Calculated properties

[PBEsol] BaSe3 [P-421m], +3.6% uniaxial strain along [100]: lowest ω_opt(Γ) (< 0 if imaginary) = 55.65 cm^-1, orientation-averaged phonon thermal conductivity at 300 K = 0.985 W m⁻¹ K⁻¹, lattice contribution to the thermal conductivity normal to the c axis at 300 K = 0.980 W m⁻¹ K⁻¹, κ_ph ∥ c at 300 K = 0.997 W m⁻¹ K⁻¹, mean phonon thermal conductivity κ_ph at 300 K, excluding phonon-isotope scattering = 0.991 W m⁻¹ K⁻¹; vs lab value: unstrained BaSe3 (P-421m): thermal conductivity 1.07 W/(m K) (polycrystal, 295 K, total thermal conductivity of a semiconductor)
[PBEsol] monoclinic Ni1 V4 [C2/m, monoclinic], (001) in-plane biaxial strain of +1.5%: lowest ω_opt(Γ) (< 0 if imaginary) = 125.1 cm^-1
[LDA] cubic Bi1 Hg1 Li1 Mg1 [F-43m, cubic]: cell volume per atom = 21.4 Å3/atom
[vdW-DF3-opt1] tetragonal I3 Li7 O2 [I4/mmm, tetragonal]: lowest ω_opt(Γ) (< 0 if imaginary) = 55.79 cm^-1
[LDA] CuAu-ordered CuInSe2, (001) in-plane biaxial strain of +1.5%: cell volume per atom = 24.3 Å3/atom; vs lab value: unstrained CuInSe2 (I-42d): volume 24.30 Å³/atom (293 K, diffraction)
[PBEsol+D3(BJ)] BeTe [F-43m], +6.75% shear strain between [110] and [001]: computed minimum vertical band gap = 2.768 eV; vs lab value: unstrained BeTe (F-43m): smallest direct gap 4.2 eV
[LDA] HfSiO4 [I41/amd]: computed minimum vertical band gap = 5.710 eV
[BEEF-vdW] cubic inverse perovskite Ca3GeO, uniaxial strain ∥ [001]: -0.75%: cell volume per atom = 21.5 Å3/atom; vs lab value: unstrained Ca3GeO (Pm-3m): volume 21.14 Å³/atom (diffraction)
[PBEsol] orthorhombic Ca4 Se1 Te3 [Cmmm, orthorhombic], uniaxial strain ∥ [010]: +3%: cell volume per atom = 30.3 Å3/atom
[PET-OMAD-S (machine-learned potential)] MoNi3 [Pm-3n]: lowest ω_opt(Γ) (< 0 if imaginary) = 88.06 cm^-1
[PET-OMat-S (machine-learned potential)] Sc3TiRh2 [P4mm] (remark: without LO-TO splitting): highest optical phonon frequency at Γ = 273 cm^-1
[rVV10] monoclinic Pt1 Sn1 Te6 Zr1 [Cm, monoclinic]: N(E) within ~0.2 eV of E_F = 0.343 states/eV per atom, Hill shear modulus = 13.57 GPa, Hill-averaged Young's modulus = 35.90 GPa, ν_VRH = 0.323
[PET-OMat-S (machine-learned potential)] rhombohedral Bi4 Hg1 In4 Se1 [R3m, rhombohedral]: cell volume per atom = 38.7 Å3/atom
[LDA (VWN)] trigonal Au1 La1 Sb1 [P3m1, trigonal]: N(E) within ~0.2 eV of E_F = 0.601 states/eV per atom, ⟨v_F⟩ = 3.981 10⁵ m/s
[LDA] rhombohedral Cl6 In1 K2 Sc1 [R-3, rhombohedral] (remark: doubtful): reciprocal of the direction-averaged inverse hole effective mass = 0.906 m_e
[r2SCAN] orthorhombic B3 N1 P2 [Imm2, orthorhombic], uniaxial strain ∥ [001]: +2.4%: cell volume per atom = 9.8 Å3/atom
[PBEsol] MgLa2TiO6 [C2/m], +2.4% uniaxial strain along [001]: cell volume per atom = 12.1 Å3/atom; vs lab value: unstrained MgLa2TiO6 (P21/c): volume 12.10 Å³/atom (diffraction)
[HSE06] orthorhombic In1 La2 [Cmcm, orthorhombic]: formation energy from the elements = -0.43 eV/atom
[r2SCAN] rhombohedral Be1 Mg4 S1 Se4 [R3m, rhombohedral]: lowest ω_opt(Γ) (< 0 if imaginary) = 36.20 cm^-1, average ε_∞ = 4.404, n_∞ (orientational average) = 2.099, birefringence (n_e − n_o) = -0.022
[MS-B86bl] cubic Cu1 Ga2 Ru1 [Fm-3m, cubic]: N(E) within ~0.2 eV of E_F = 0.458 states/eV per atom, ⟨v_F⟩ = 6.503 10⁵ m/s
[LDA] ZnAl2Te4 [Fd-3m]: computed bandgap energy = 0.51 eV
[PBEsol] rhombohedral Hg1 S4 Te2 Zn5 [R3, rhombohedral], +3% [11-20]/[0001] shear strain: lowest ω_opt(Γ) (< 0 if imaginary) = 40.32 cm^-1
[HSE06] rhombohedral F6 Pb1 Sr1 [R-3, rhombohedral]: computed bandgap energy = 5.04 eV
[PBEsol] rhombohedral Hf1 In2 Mg1 O6 [R3, rhombohedral]: cell volume per atom = 12.1 Å3/atom